Co2Ni (space group C2/m) was studied in PBEsol, where its cell volume per atom equals 10.4 Å3/atom. Within r²SCAN, NiTi$_4$ (space group I4/m) is found to have a cell volume per atom of 15.5 Å3/atom. Within r²SCAN, AlLaSe$_3$ (space group R$\bar{3}$c) is found to have a cell volume per atom of 23.9 Å3/atom. C$_7$H$_5$Br$_2$NO$_2$ (space group P$\bar{1}$) (at p = 3 GPa) was studied in r2SCAN+D3(BJ)-ATM, where its cell volume per atom equals 10.5 Å3/atom. Measurements on C7H5Br2NO2 (P-1) at ambient pressure find a volume of 12.35 Å³/atom (293 K, diffraction). Within PBEsol, MgLa3Ru (space group Pm-3m) (-0.5% biaxial strain in the (001) plane) is found to have a cell volume per atom of 32.2 Å3/atom. Within PET-OMAD-S (machine-learned potential), WAlO4 (space group Pmmm) is found to have a cell volume per atom of 10.2 Å3/atom. In the lab, WAlO4 (C2/m) shows a volume of 9.78 Å³/atom (diffraction). Pb$_3$Ge$_3$Si$_2$ (space group R3m) was studied in r²SCAN, where its cell volume per atom equals 27.6 Å3/atom. Within r²SCAN, PdPt$_4$MgSb (space group P4/mmm) (ε$_{biax}$ = -0.75% in the (001) plane) is found to have a cell volume per atom of 16.8 Å3/atom. AgTeS$_2$ (space group Pmn2$_1$) (at p = 4 GPa) was studied in r²SCAN, where its cell volume per atom equals 22.3 Å3/atom. Within PBEsol, Fe$_2$TiSi (space group Fm$\bar{3}$m) is found to have a cell volume per atom of 11.2 Å3/atom. Within r²SCAN, LaZn2GaAl (space group Imm2) (at 8 GPa) is found to have a cell volume per atom of 18.0 Å3/atom. Within r2SCAN+SOC, β-tungsten monoboride is found to have a cell volume per atom of 10.3 Å3/atom. Measurements on WB (I41/amd) find a volume of 10.27 Å³/atom (diffraction).